First-principles data

r²SCAN+rVV10 gives NbRu3TaW (P4mm) an energy of formation of -0.13 eV/atom.
GGA-PBEsol gives CsKCd2P2 (P-3m1) a lowest optical phonon at the zone centre (negative if imaginary) of 44.24 cm⁻¹, a mean lattice thermal conductivity at 300 K of 1.555 W/(m K), a lattice thermal conductivity across the c axis at 300 K of 2.023 W/(m K), a lattice thermal conductivity along the c axis at 300 K of 0.620 W/(m K) and a mean lattice thermal conductivity at 300 K with a single isotope of each element of 1.572 W/(m K).
HSE predicts that Ag3S2SbSe2 (C2) has a volume of 26.2 Å³/atom.
GGA-PBEsol gives Hg2Mg2S3Se (Pm) a mean electron mass of 0.13 m_e.
LDA (VWN) gives Ta7Pt (I4/mmm) (-1.5% uniaxial strain along [100]) a density of states within about 0.2 eV of the Fermi level of 0.701 states/eV per atom.
r²SCAN gives CoO2Pd delafossite (+0.5% strain applied along the [0001] axis) a density of states within about 0.2 eV of the Fermi level of 0.125 states/eV per atom, a Drude plasma energy (mean over directions) of 3.739 eV, a Drude plasma energy (in the basal plane) of 4.575 eV, a resistivity times mean free path, ρλ (mean over directions) of 23.26 10⁻¹⁶ Ω m², a resistivity times mean free path, ρλ (in the basal plane) of 15.54 10⁻¹⁶ Ω m² and an energy relative to the unstrained cell of 0.401 meV/atom. Experimentally, unstrained CoO2Pd (R-3m) has a plasma energy of 4.13 eV (in the basal plane, Drude-Lorentz fit to infrared conductivity) and a plasma energy of 4.09 eV (single crystal, in the basal plane, Drude fit to the optical conductivity).
DD-RSH-CAM+SOC gives Cl4Li2Pb (C2/m) a theoretical smallest direct gap of 6.037 eV.
r²SCAN+D3(BJ) gives FLiO3S (C2/m) (+0.75% (001) biaxial strain) a theoretical band gap of 6.88 eV.
HSE06+D3(BJ) gives F6NO2Pt (Cmmm) (6 GPa) a largest spin moment on one atom of 0.487 μB.
r²SCAN predicts that LiO4SbZn (I-4) (remark: without LO-TO splitting) has a top optical phonon of 735 cm-1.
HSE predicts that TiSi3C4 (P-4m2) (at 4 GPa) has a theoretical band gap of 1.89 eV.
r²SCAN+D3(BJ) predicts that Cl2LaSe2 (C2/m) has a mean distance from La to its 8 nearest neighbours of 3.007 Å.
optB88-vdW predicts that AuRu2Ti3 (P4/mmm) has a density of states within about 0.2 eV of the Fermi level of 0.853 states/eV per atom.
GFN1-xTB (tight binding) predicts that 4H-Ag (P63/mmc) (+2.4% strain applied along the [11-20] axis) has an energy relative to the unstrained cell of 1.672 meV/atom and a uniaxial stress, positive in tension of 1.183 GPa.
GGA-PBEsol gives Al2FeSi (P63/mmc) an elastic constant C33 of 289.7 GPa, an elastic constant C44 of 82.13 GPa, a Poisson's ratio (Hill average) of 0.308, a longitudinal speed of sound in a polycrystal of 7.538 km/s, a transverse speed of sound in a polycrystal of 3.970 km/s and an elastic Debye temperature of 560.4 K.
r²SCAN gives CaN4Sr7 (R3m) an energy of formation of -0.71 eV/atom.
MACE-MPA-0 (machine-learned potential) gives Al6AuZn2 (P-62m) a shear modulus (Hill average) of 15.12 GPa, a Young's modulus (Hill average) of 42.44 GPa, an elastic constant C11 of 106.6 GPa, an elastic constant C12 of 60.30 GPa, an elastic constant C13 of 68.44 GPa and an elastic constant C33 of 71.23 GPa.
WC predicts that CoNiPt2 (P2/m) (+2.4% (001) biaxial strain) has a net moment of 0.81 μB/atom.
optB88-vdW predicts that Cd2HgZnSe2S2 (Pmm2) (remark: doubtful: it includes the strain energy of another functional's geometry) has an energy of mixing from Cd2HgZnSe4 and Cd2HgZnS4 in the Pmm2 structure of 8.350 meV/atom.
MS-B86bl predicts that Hf2InN (P63/mmc) has an energy of formation of -1.01 eV/atom.
GGA-PBEsol predicts that La2O5Si (I41/amd) has an energy of formation of -3.11 eV/atom.
MEAM (force field) predicts that Pt3V (Pm-3m) has a lowest optical phonon at the zone centre (negative if imaginary) of 124.7 cm⁻¹.
GGA-PBEsol gives CaPdF5 (C2/c) an energy of formation of -2.40 eV/atom.
HSE gives AlAs2Ga2N (I-4m2) (2.5 GPa) a volume of 18.0 Å³/atom.
HSE predicts that MoSe3TeV (P3m1) has a largest spin moment on one atom of 1.314 μB.
r²SCAN+rVV10 gives In2PbSn (I-4m2) (remark: doubtful) a mean Fermi velocity of 10.13 10⁵ m/s.
AM05 gives rutile CrO2 (P42/mnm) (remark: not the ground state) a theoretical band gap of 0.00 eV.
r²SCAN+rVV10 predicts that Mg3Au2Cu (Cmmm) has a volume of 16.6 Å³/atom.
GGA-PBEsol predicts that AlIn2Mg2Rh (C2/m) has a bulk modulus of 80 GPa.
r²SCAN+rVV10 gives 3R graphite (C) a lowest optical phonon at the zone centre (negative if imaginary) of 881.8 cm⁻¹.
r²SCAN gives Ba4Se8SiSn (Pm) (using the Ba4SnSiS8 cell parameters) (remark: without LO-TO splitting) a top optical phonon of 446 cm-1.
GGA-PBEsol gives AuBrCs2 (P4/mmm) an energy of formation of -1.03 eV/atom.